DFT (PBEsol) predicts that BaZnGa<sub>2</sub>In (I-4m2) has a volume per atom of 23.0 Å³/atom.

PET-MAD-S 1.6+D3(BJ) (machine-learned potential) predicts that Zr<sub>2</sub>PtS<sub>6</sub> (P-31m) (+2% biaxial strain in the (0001) plane) has a volume per atom of 22.4 Å³/atom.

PET-MAD-S 1.6 (machine-learned potential) gives ReTiSe<sub>4</sub> (Cmmm) a volume per atom of 21.7 Å³/atom.

rev-vdW-DF2 predicts that monoclinic AsFCl₂ (Cm) (at 1 GPa) has a volume per atom of 23.3 Å³/atom.

PET-OMAD-S (machine-learned potential) predicts that Ag2MgSnSTe3 (Cc) has a volume per atom of 29.9 Å³/atom.

TPSS predicts that Ti2Mo2Ru (I4/mmm) (+2.4% uniaxial strain along [100]) has a volume per atom of 15.3 Å³/atom.

DFT (PBEsol) gives tetragonal BeAg₂SnSe₄ (I4̄, No. 82) a volume per atom of 23.8 Å³/atom.

DFT (r2SCAN) gives TiSiC<sub>2</sub> (P6<sub>3</sub>mc) (+0.75% uniaxial strain along [11-20]) a volume per atom of 11.8 Å³/atom.

hybrid DFT (HSE06) predicts that NbCo<sub>2</sub> (P6<sub>3</sub>/mmc) (-1% uniaxial strain along [0001]) (remark: doubtful) has a volume per atom of 13.5 Å³/atom. In the lab, unstrained NbCo2 (Fd-3m) shows a volume of 12.95 Å³/atom (diffraction).

PET-OMat-S (machine-learned potential) predicts that In4SbAs3Sn4S4 (R3m) has a volume per atom of 29.5 Å³/atom.

MACE-MPA-0 (machine-learned potential) gives PdPtNi<sub>2</sub>Si<sub>4</sub> (P1) a volume per atom of 13.5 Å³/atom.

DFT (PBEsol) predicts that KLaCl<sub>4</sub> (P4/mmm) has a volume per atom of 28.1 Å³/atom.

HISS gives Mg<sub>2</sub>RuCu (P4/mmm) (+3% biaxial strain in the (110) plane) a volume per atom of 15.4 Å³/atom.

r2SCAN+SOC gives Zr<sub>4</sub>Ti<sub>4</sub>CdAg<sub>3</sub> (I4mm) a volume per atom of 19.4 Å³/atom.

DFT (PBEsol) predicts that Li2CdIn (Fm-3m) has a volume per atom of 17.8 Å³/atom.

PET-OMAD-S (machine-learned potential) gives Ba<sub>2</sub>Zn<sub>2</sub>Pb (C2/c) a volume per atom of 30.2 Å³/atom.

MACE-MPA-0+D3(BJ) (machine-learned potential) predicts that SrCu<sub>2</sub>O<sub>2</sub> (I4<sub>1</sub>/amd) (+1.5% biaxial strain in the (100) plane) has a volume per atom of 14.7 Å³/atom.

DFT (PBEsol) gives Ti<sub>3</sub>Pt<sub>3</sub>Ge<sub>2</sub>Si (Imm2) (-0.8% biaxial strain in the (001) plane) a volume per atom of 16.9 Å³/atom.

DFT (PBEsol) gives MnCu<sub>4</sub>Al<sub>5</sub> (P4/mmm) (-1.5% biaxial strain in the (100) plane) a volume per atom of 12.6 Å³/atom.

DFT (r2SCAN) predicts that Cs2NaCrI6 (P-3m1) has a volume per atom of 43.4 Å³/atom.

DFT (r2SCAN) gives TiWAl10 (P312) (+1% biaxial strain in the (0001) plane) (remark: doubtful) a volume per atom of 15.7 Å³/atom.

PET-OMat-S (machine-learned potential) predicts that VN<sub>4</sub> (P-1) (remark: not the ground state) has a volume per atom of 8.4 Å³/atom.

PET-OMat-S (machine-learned potential) predicts that ZrRhPdPt (Pmmm) has a volume per atom of 16.1 Å³/atom.

rev-vdW-DF2 gives Ni<sub>3</sub>Se<sub>4</sub> (R-3m) a volume per atom of 17.2 Å³/atom. In experiments on Ni3Se4 (C2/m), the volume is 16.79 Å³/atom (diffraction).